First-principles data

ordered Ge<sub>0.25</sub>Si<sub>0.75</sub>O<sub>2</sub> (space group C2/m, No. 12)
functional: PET-MAD-S 1.6 (machine-learned potential)
volume: 8 Å³/atom

ZrSiO4 (space group I41/amd), +1.5% biaxial strain in the (001) plane
functional: HSE06@PBE
calculated smallest direct gap: 7.007 eV

MnFe<sub>3</sub> (space group Cmmm, No. 65)
functional: PBEsol
remark: doubtful
density of states within about 0.2 eV of the Fermi level: 1.699 states/eV per atom
mean Fermi velocity: 2.877 10⁵ m/s

tetragonal WSi<sub>2</sub>, under uniaxial strain of +1.2% in the [110] direction
functional: PBEsol
remark: without LO-TO splitting
top optical phonon: 447 cm-1
experiment: WSi2 (I4/mmm): highest zone-centre phonon 450 cm⁻¹ (film, Raman scattering)

Sr<sub>2</sub>ZrSnO<sub>6</sub> (space group Amm2, No. 38)
functional: PBEsol
energy of formation: -2.8 eV/atom

ordered W<sub>0.75</sub>Mo<sub>0.25</sub>O<sub>3</sub> (space group Pmm2, No. 25), ε<sub>biax</sub> = +1.5% in the (100) plane
functional: PBEsol
lattice constant a: 5.255 Å
lattice constant b: 10.80 Å
lattice constant c: 3.996 Å
density: 6.144 g/cm³
mean distance to the nearest neighbour: 1.827 Å
shortest distance from O to its first shell of neighbours: 1.716 Å

3C-AlN, at a pressure of 3 GPa
functional: LDA
volume: 10 Å³/atom
experiment: AlN (P63mc) at ambient pressure: volume 10.43 Å³/atom (diffraction)

Hf<sub>3</sub>VC<sub>4</sub> (space group Pm-3m, No. 221)
functional: r2SCAN
bulk modulus: 259 GPa

SnSiSSe<sub>3</sub>, 2D slab
functional: r2SCAN+D3(BJ)
remark: doubtful
ionization energy: 5.8 eV

Y10FeTl3 (space group P63/mmc)
functional: PBE
largest spin moment on one atom: 0.000 μB

MnTe (space group P6<sub>3</sub>/mmc, No. 194), sheared by +6.75% between the [11-20] and [0001] axes
functional: WC
mean Fermi velocity: 3.304 10⁵ m/s
largest spin moment on one atom: 3.774 μB
experiment: unstrained MnTe (NiAs type, P63/mmc): ordered moment 5 μB (for Mn)

CdGe<sub>2</sub>Cl<sub>6</sub> (space group P-3m1, No. 164)
functional: LDA
bulk modulus: 26 GPa

Mg3CTe (space group Pm-3m), +2.4% biaxial strain in the (001) plane, other dimensions held
functional: GW (G₀W₀@PBE)
calculated smallest direct gap: 1.102 eV

PdNiGeSi (space group Pmn2<sub>1</sub>, No. 31)
functional: r2SCAN
remark: doubtful: it includes the strain energy of another functional's geometry
energy of formation: -0.4 eV/atom

ordered Mg<sub>0.75</sub>Zn<sub>0.25</sub>O (space group R-3m, No. 166)
functional: PBEsol
volume: 9 Å³/atom

Ti<sub>3</sub>GeO<sub>8</sub> (space group Cm, No. 8), ε<sub>biax</sub> = -1.5% in the (100) plane
functional: GFN1-xTB (tight binding)
remark: doubtful: it relaxed to a cell whose proportions differ from the given one's by over 8%
hole mass (harmonic mean over directions): 1.302 m_e
energy relative to the unstrained cell: 3.526 meV/atom
mean in-plane stress, positive in tension: -3.661 GPa

CaMnF<sub>4</sub> (space group I4/mcm, No. 140), ε<sub>biax</sub> = -2.4% in the (001) plane
functional: SevenNet-l3i5 (machine-learned potential)
lowest optical phonon at the zone centre (negative if imaginary): -79.22 cm⁻¹

CrSBr, 2D slab, uniaxial strain of -1.2% in the sheet plane, transverse to the shortest primitive vector
functional: WC
largest spin moment on one atom: 3.238 μB

TiOF<sub>2</sub> (space group P4/mmm, No. 123)
functional: TPSS
calculated smallest direct gap: 2.482 eV

Rh<sub>5</sub>B<sub>4</sub> (space group P6<sub>3</sub>/mmc, No. 194), ε<sub>biax</sub> = +2.4% in the (10-10) plane
functional: PBEsol
lattice constant c: 20.57 Å
density: 9.502 g/cm³
mean distance to the nearest neighbour: 2.091 Å
shortest distance from Rh to its first shell of neighbours: 2.045 Å
longest distance from Rh to its first shell of neighbours: 2.323 Å
strain normal to the (10-10) plane: -2.682 %
experiment: unstrained Rh5B4 (hexagonal, P63/mmc): a = 3.306, c = 20.394 Å, density 9.6 g/cm³ (theoretical density)

Fe<sub>2</sub>GaB<sub>2</sub> (space group P6<sub>3</sub>/mmc, No. 194)
functional: PBE
energy of formation: -0.2 eV/atom

ordered Sn<sub>0.125</sub>Ge<sub>0.625</sub>Si<sub>0.25</sub> (space group P3m1, No. 156), P3m1 site ordering, fraction of unlike pairs = 10%
functional: r2SCAN
volume: 23 Å³/atom

Ag2Cu3AuSn2 (space group Pm), +0.5% biaxial strain in the (001) plane
functional: LDA
lattice constant a: 4.976 Å
lattice constant b: 4.480 Å
lattice constant c: 5.634 Å
density: 11.12 g/cm³
mean distance to the nearest neighbour: 2.720 Å
shortest distance from Cu to its first shell of neighbours: 2.672 Å

YTiFe<sub>2</sub>Co<sub>2</sub> (space group Imm2, No. 44)
functional: PBE
remark: doubtful
density: 7.114 g/cm³
mean distance to the nearest neighbour: 2.562 Å
lattice constant a: 4.869 Å
lattice constant b: 5.098 Å
lattice constant c: 6.890 Å
mean distance from the Ti site to its 16 nearest neighbours: 2.932 Å

TaN (space group P63/mmc), -3% biaxial strain in the (0001) plane
functional: r2SCAN
density of states within about 0.2 eV of the Fermi level: 0.187 states/eV per atom
mean Fermi velocity: 5.948 10⁵ m/s
energy relative to the unstrained cell: 51.85 meV/atom
mean in-plane stress, positive in tension: -27.03 GPa

double perovskite Sr<sub>2</sub>AlTaO<sub>6</sub>
functional: SevenNet-0+D3(BJ) (machine-learned potential)
energy of formation: -3.2 eV/atom

zinc-blende GaN (space group F-43m), at 2 GPa
functional: Tersoff (force field)
volume: 11 Å³/atom
experiment: GaN (P63mc) at ambient pressure: volume 11.52 Å³/atom (diffraction)

ordered Sn<sub>0.25</sub>Si<sub>0.75</sub>O<sub>2</sub> (space group C2/m, No. 12), ε<sub>biax</sub> = +2% in the (010) plane
functional: PBEsol
lowest optical phonon at the zone centre (negative if imaginary): 125.9 cm⁻¹
mean electronic relative permittivity: 3.783
long-wavelength refractive index (mean over directions): 1.945

BP (space group R-3m, No. 166)
functional: PBEsol
elastic Debye temperature: 1040 K
experiment: BP (F-43m): Debye temperature 985 K

Fe3Sn (space group P63/mmc), on the lattice of Fe3Ge
functional: PBEsol
calculated band gap: 0.0 eV

Ba<sub>2</sub>ZrTiO<sub>6</sub> (space group Fm-3m, No. 225), +1.5% axial strain along [110] at fixed cross-section
functional: PBEsol
mean distance to the nearest neighbour: 2.175 Å
shortest distance from Ti to its first shell of neighbours: 1.975 Å
longest distance from Ti to its first shell of neighbours: 1.993 Å

Sr<sub>2</sub>HfTiO<sub>6</sub> (space group P4/mmm, No. 123), ε<sub>biax</sub> = -2.4% in the (001) plane
functional: PBEsol
lattice constant a: 5.505 Å
lattice constant c: 4.070 Å
density: 6.700 g/cm³
mean distance to the nearest neighbour: 2.103 Å
shortest distance from Ti to its first shell of neighbours: 1.891 Å
longest distance from Ti to its first shell of neighbours: 2.035 Å